r2SCAN+rVV10 run on monoclinic Na2Lu2B2TeO10 [P2_1/c, monoclinic] finished: volume = 11.5 Å3/atom [lab value: volume 11.66 Å³/atom (293 K, diffraction)]
r2SCAN run on monoclinic Sr2Al2SiO7 [P2_1, monoclinic] finished: degree of flatness of the equilibrium particle shape = 1.15, mean surface energy of the equilibrium morphology = 1.37 J/m2
r2SCAN+rVV10 run on tetragonal ordered BeGe0.5Si0.5N2(102) slab [I-4, tetragonal] (remark: may be polar) finished: surface formation energy = 2.90 J/m2
HSE06 run on Ca3PbS4 [Pm-3m] finished: calculated smallest valence-to-conduction band separation at the same k-point = 1.47 eV, calculated band gap including spin-orbit coupling = 0.32 eV
r2SCAN run on trigonal Y2Rh12Si7 [P-3, trigonal] finished: theoretical density = 8.62 g/cc, energy relative to competing phases = -32 meV atom⁻¹, E_coh = 6.07 eV/atom, total DOS at the Fermi energy = 0.29 per eV per atom
r2SCAN run on Ni9Ge4B2 [I-42m] finished: shear modulus μ = 52 GPa, elastic modulus = 143 GPa
r2SCAN run on GdMnAl4 [Cmcm] finished: volume = 18.2 Å3/atom
r2SCAN+D4 run on monoclinic Sb2AsTe2 [C2/m, monoclinic] finished: formation enthalpy = -0.05 eV/atom
r2SCAN run on Fe5Co4 [I4/mmm], dilute Cu solute finished: enthalpy of dissolution per Cu atom = 0.56 eV, E_sol(Cu) at the solubility limit = 0.56 eV, ΔV per Cu atom = 0.8 Å^3, heat of solution at saturation minus that from the element = 0.00 eV
r2SCAN run on chalcopyrite CdGeP2 [I-42d, tetragonal] finished: formation enthalpy = -0.17 eV/atom [lab value: formation enthalpy -97.2 kJ/mol]
DD-r2SCANH with spin-orbit coupling run on trigonal HfZr2Se6 [P-3m1, trigonal] finished: energy by which the lowest direct gap exceeds the band gap with the DD-r2SCANH functional = 0.75 eV
r2SCAN run on cubic Co2MnGe [Fm-3m, cubic] finished: highest magnetic moment on any atom = 3.17 Bohr magnetons, magnetization = 1.27 T, absolute spin polarisation at the Fermi level = 80 %, magnetic energy difference ΔE = E_other − EFM (lowest-energy other order) = 149 meV per magnetic atom [lab value: ordered moment 3.6 μB (L21, for Mn), saturation magnetisation 1.307 T (bulk)]